{"compound": "half-Heusler LaPdBi", "method": "r2SCAN+D3", "elastic stiffness coefficient c33 [GPa]": 142, "elastic stiffness coefficient c44 [GPa]": 31.2, "elastic stiffness coefficient c66 [GPa]": 31.2}
{"compound": "In₄(P₂S₆)₃", "space_group": "P2₁/c", "method": "r²SCAN", "cohesive energy [eV per atom]": 3.44}
{"compound": "neodymium iron oxide NdFeO₃", "space_group": "Pnma", "experiment": "formation enthalpy -1358 kJ/mol (298.15 K, solid-state electrochemical cells and DSC)", "method": "rVV10", "E_form [eV per atom]": -2.56}
{"compound": "anglesite (PbSO₄)", "space_group": "Pnma", "experiment": "a = 8.48 Å (synchrotron powder XRD, on the paper's own axes)", "method": "r²SCAN", "length of lattice vector a [Å]": 8.455, "unit-cell parameter b [Å]": 5.417, "c lattice constant [Å]": 6.983}
{"compound": "Pb₅S₂I₆", "space_group": "C2/m", "experiment": "optical gap 2.0 eV (single crystal, 298 K, approximate value, reflectance)", "method": "HSE06", "computed band gap E_g [eV]": 2.56}
{"compound": "zircon-type LuPO₄", "space_group": "I4₁/amd", "experiment": "formation enthalpy -1956 kJ/mol (powder, 298.15 K, oxide-melt solution calorimetry)", "method": "SCAN", "E_form [eV per atom]": -3.27}
{"compound": "jacobsite (MnFe₂O₄)", "experiment": "a = 8.474 Å (spinel)", "method": "PBEsol", "length of lattice vector a [Å]": 8.313}
{"compound": "EuPO₄", "space_group": "P2₁/c", "method": "HSE06+D3", "μ_spin(Eu) [Bohr magnetons]": 5.91}